Computed values

Zr3Hf2S7Se3 in P3m1 by HSE06+D3(BJ) → calculated smallest direct gap 1.456 eV
Ba2 Bi1 O9 Sc1 Ti2 in Cmmm, orthorhombic by HSE06 → calculated smallest direct gap 3.811 eV
Bi2 Ge1 S7 Sb2 in P3m1, trigonal by PBE0@PBE → calculated smallest direct gap 1.559 eV
W3MoO12 in I4mm, -1% biaxial strain in the (110) plane by evGW0@PBEsol → calculated smallest direct gap 1.377 eV
Mg3 O8 Si2 Sn1 in C2/m, monoclinic, +1% biaxial strain in the (100) plane by mBJ → calculated smallest direct gap 3.556 eV
C34H42N6NiS4 in P-1, triclinic, at 0.5 GPa by HSE06+D3(BJ) → calculated smallest direct gap 1.344 eV
P1 Se1 Sn1 in Pnna, orthorhombic, -1% biaxial strain in the (001) plane by r2SCAN → calculated smallest direct gap 1.711 eV
1T-hafnium(IV) selenide, +1.5% uniaxial strain along [1-100] by rev-vdW-DF2 → calculated smallest direct gap 1.287 eV; vs experimental value: unstrained HfSe2 (1T, P-3m1): smallest direct gap = 2.02 eV (reflectivity)
Bi1 O6 Ra1 Sb1 Sr1 in F-43m, cubic by PBEsol → calculated smallest direct gap 2.803 eV
ilmenite lithium metaniobate by r2SCAN → calculated smallest direct gap 4.396 eV; vs experimental value: LiNbO3 (R3c): smallest direct gap = 3.8 eV (single crystal, optical absorption)
Hf4SnS7Se3 in P3m1 by HSE06+D3 → calculated smallest direct gap 2.120 eV
Be2Mg5ZnS8 in C2 by HSE06 → calculated smallest direct gap 4.461 eV
C6H8B2Te4 in P-1, at 0.5 GPa by HSE06+D3 → calculated smallest direct gap 2.195 eV
HgCdZnSe3 in Imm2 by HSE06 → calculated smallest direct gap 1.094 eV
monoclinic hafnium(IV) oxide in P21/c, monoclinic by DD-RSH-CAM → calculated smallest direct gap 6.793 eV; vs experimental value: smallest direct gap = 5.61 eV (monoclinic, powder, 300 K, diffuse reflectance)
TiSiO4 in Cmmm by AM05 → calculated smallest direct gap 1.006 eV
ordered Na0.5Li0.5ScS2 in P3m1, trigonal, at 8 GPa by LDA → calculated smallest direct gap 2.078 eV
ordered Mg0.5Zn0.25Hg0.25Se in Cm, monoclinic, +1% uniaxial strain along [100] by vdW-DF → calculated smallest direct gap 1.269 eV
RuO4 (ruthenium tetraoxide) in I-42m, tetragonal by evGW0@r2SCAN → calculated smallest direct gap 6.197 eV
ordered Ba0.2Ca0.8Te0.6Se0.4 in Cm, monoclinic, +2.4% biaxial strain in the (010) plane, other dimensions held by PBEsol → calculated smallest direct gap 1.876 eV
ZrSiO4 in I41/amd, +2% biaxial strain in the (110) plane, other dimensions held by HLE17 → calculated smallest direct gap 4.788 eV
ordered In0.125Ga0.875Se0.875S0.125 in P3m1, trigonal, +1% biaxial strain in the (0001) plane by HSE06@PBE → calculated smallest direct gap 1.363 eV
Ag1 S8 Sc5 in F-43m, cubic, -0.5% biaxial strain in the (111) plane by revPBE0 → calculated smallest direct gap 3.177 eV
LiNCO in R3m by GW (G0W0 from PBE) → calculated smallest direct gap 7.909 eV
Mg2 Pb1 Sn2 Te5 in I4mm, tetragonal by HSE06 → calculated smallest direct gap 0.944 eV
AlGa3Sn4O14 in P1 by HSE12s → calculated smallest direct gap 3.707 eV
ordered Rb1.5K0.5HgPb in Pm, monoclinic by HSE06 → calculated smallest direct gap 0.659 eV
Br6 Hf1 Hg3 Se2 in P21/c, monoclinic, +3.38% shear strain between [100] and [010] by HSE06 → calculated smallest direct gap 3.074 eV, energy relative to the unstrained cell 1.159 meV/atom, shear stress 0.355 GPa
AuTaBr6 in R-3 by TASK → calculated smallest direct gap 1.311 eV
La3 Nb1 O7 in Cmcm, orthorhombic by GW (G0W0 from r2SCAN) → calculated smallest direct gap 4.689 eV
C4H4O2 in P21, monoclinic, +1% biaxial strain in the (001) plane by HSE06+D3 → calculated smallest direct gap 5.046 eV, energy relative to the unstrained cell -0.050 meV/atom, mean in-plane stress, positive in tension 0.128 GPa
stannite Cu2HgGeS4 in I-42m, tetragonal by r2SCAN+D3(BJ)+SOC → calculated smallest direct gap 0.358 eV; vs experimental value: Cu2HgGeS4 (high-temperature orthorhombic, Pmn21): band gap = 1.6 eV